formula	symmetry	system	functional	result	measured
NiMg7O8	P4/mmm, no. 123	-	r²SCAN+U	maximum on-site magnetic moment 1.66 Bohr magnetons; spontaneous magnetization 0.00 T; E(lowest non-FM order) − E(FM) -93 meV per magnetic atom	-
KSrGa2Sn2	P63/mmc	-	r²SCAN	bulk elastic modulus 32 GPa	-
BaYMn2O5	P4/mmm	double counting: following, kelvin: 600	PBEsol+DMFT at 600 K	share of the density of states projected onto magnetic ions at the poorer gap edge in dynamical mean-field theory (0 if there is no gap or a wide band sets it) 0.0 %; mean persistent Mn moment (DMFT) 4.3 Bohr magnetons	-
OsMnCa2O6	P2_1/c, no. 14	-	r²SCAN	formation energy per atom -2.33 eV/atom	-
chalcopyrite copper aluminum selenide	I-42d, no. 122	-	DD-RSH-CAM with spin-orbit coupling	calculated bandgap energy 2.98 eV	band gap 2.67 eV (295 K)
EuLiF3	Pm-3m, no. 221	-	r²SCAN	maximum on-site magnetic moment 6.86 Bohr magnetons; spontaneous magnetization 1.46 T; E(lowest non-FM order) − E(FM) 4 meV per magnetic atom	-
CuLiO	I4/mmm, no. 139	-	PBE	crystallographic density D_x 4.10 g/cc; energy relative to competing phases -41 meV atom⁻¹; atomization energy per atom 3.95 eV/atom	-
Fe2NaCsS4	P2_1, no. 4	-	r²SCAN	calculated bandgap energy 1.38 eV	-
CdEuCs2Sb2	Pmc2_1, no. 26	-	r²SCAN+rVV10	crystallographic density D_x 5.92 g/cc; energy relative to competing phases 20 meV atom⁻¹; atomization energy per atom 2.56 eV/atom; density of states at the Fermi energy 0.09 per eV per atom	-
InPt2Th2	Immm, no. 71	-	r²SCAN	volume per atom 23.8 Å3/atom	-
IrSnK2O6	Fm-3m, no. 225	-	r²SCAN	formation energy per atom -1.39 eV/atom	-
BaDy2NiO5	Immm	-	r²SCAN+U	formation energy per atom -3.16 eV/atom	-